Computed values

| formula | space group | case | observed | theory | remark | result |
|---|---|---|---|---|---|---|
| Si8Ge3C3Sn2 | Pm | - | - | PBEsol+D3 | - | calculated bandgap 0.00 eV |
| Ga2Ir2ScSr | P-3m1 | - | - | r2SCAN | - | formation energy -0.78 eV per atom |
| Sc10CoRu | P-1 | - | - | HSE06 | - | calculated bandgap 0.00 eV |
| Al7GaP2As6 | Pm | biaxial ε∥ = -1%, (100) plane | - | GLLB-SC | - | reciprocal of the direction-averaged inverse hole effective mass 0.311 m_0 |
| wurtzite GaP | P63mc | - | GaP (P63mc): band gap 2.19 eV (nanostructure, film, 10 K, photoluminescence excitation) | GLLB-SC | - | calculated bandgap 2.22 eV |
| SrN6 | P2_1/m | - | - | PBEsol | - | θD from elastic constants 326.6 K |
| Cd3ZnTe2Se2 | Fmm2 | P1 order with 67% unlike pairs | - | r2SCAN | doubtful: it includes the strain energy of another functional's geometry | E − E(C2 ordering) 7.546 meV atom⁻¹ |
| C6H6Cl6FeO9Ru2 | P-1 | external pressure of 1 GPa | - | optB88-vdW | - | largest atomic spin magnetic moment 3.520 μ_B |